Calculated properties

| crystal | symmetry | theory | remark | calculated band-gap energy [eV] | experiment |
|---|---|---|---|---|---|
| tetragonal SrMnBeAs2 | P4/nmm, #129 | r2SCAN+rVV10 | - | 0.7 | - |
| cubic Rb2CuFeCl6 | Fm-3m, #225 | r2SCAN+U+rVV10 | - | 0.6 | - |
| Mn7O12 | C2/m | r2SCAN+U | - | 0.8 | - |
| orthorhombic Li2CuTaSe4 | Pma2, #28 | HSE06 | - | 2.9 | - |
| magnesium aluminium oxide spinel | Fd-3m, #227 | DD-r2SCANH | - | 9.3 | - |
| monoclinic Li3Mg4Al3O10 | C2/m, #12 | HSE06 | - | 7.5 | - |
| cubic Mn3Co20B6 | Fm-3m, #225 | r²SCAN | - | 0.0 | - |
| LaNi4B4 | P42/n | PBE | - | 0.0 | - |
| orthorhombic Er7Au2Te2 | Imm2, #44 | PBE | 4f levels left out | 0.0 | - |
| orthorhombic AgSbTe | Pnma, #62 | r2SCAN+rVV10 | - | 0.0 | - |
| rhombohedral Ca3PbHgO6 | R-3c, #167 | DD-r2SCANH with spin-orbit coupling | - | 3.2 | - |
| BaCd2Sb2 | P-3m1 | r2SCANh | - | 0.6 | - |
| tetragonal VRhPd2 | P4/mmm, #123 | r²SCAN | - | 0.0 | - |
| TlSnTe2 | I-42m | HSE06 | - | 0.2 | - |
| orthorhombic barium thorium oxide (BaThO3) | Imma, #74 | HSE06 | - | 5.1 | - |
| orthorhombic ZnGeN2 | Pna21 | HSE06 | - | 3.2 | band gap = 3.4 eV (beta-NaFeO2-type orthorhombic, powder, UV-vis diffuse reflectance) |
| orthorhombic nickel(II) niobate (NiNb2O6) | Pbcn, #60 | r2SCAN+U | - | 3.2 | band gap = 2.2 eV (columbite-type orthorhombic) |
| Be2MnO3 | Cmc21 | r2SCAN+U | - | 3.5 | - |
| NbBr2Cl3 | P63/mmc | optB86b-vdW | - | 2.0 | - |
| orthorhombic disodium trisulfide (Na2S3) | Cmc21, #36 | HSE06 | - | 2.2 | - |
| orthorhombic Ba2OBr2 | Ibam, #72 | HSE06 | - | 4.5 | - |
| tetragonal K2InBrF4 | P4/mmm, #123 | HSE06 | - | 2.9 | - |
| monoclinic NaMnF4 | P21/c, #14 | HSE06 | - | 3.9 | - |
| monoclinic divanadium pentoxide (V2O5) | C2/m, #12 | DD-r2SCANH | - | 4.7 | V2O5 (layered bulk V2O5, Pmmn): optical gap = 2.35 eV (optical measurement from earlier literature) |
| orthorhombic chromium orthoniobate (CrNbO4) | Pnc2, #30 | HSE06 | - | 3.5 | CrNbO4 (alloy, P42/mnm): band gap = 2.39 eV (UV-vis diffuse reflectance) |
| orthorhombic Cs2PdAs2 | Cmcm, #63 | HSE06 | - | 1.4 | - |
| Li6AsF3 | P4/nmm | HSE06 | - | 1.1 | - |
| Na2PbP4O12 | I4/mcm | DD-r2SCANH with spin-orbit coupling | - | 8.1 | - |
| o-lithium manganese dioxide | - | r²SCAN | - | 1.6 | - |
| triclinic Hf2GeO6 | P-1, #2 | PBE | - | 4.2 | - |
| tavorite LiMg(SO4)F | - | HSE06 | - | 8.2 | - |
| tetragonal Tl3FeCl5 | I4/mcm, #140 | r2SCAN+U | - | 2.8 | - |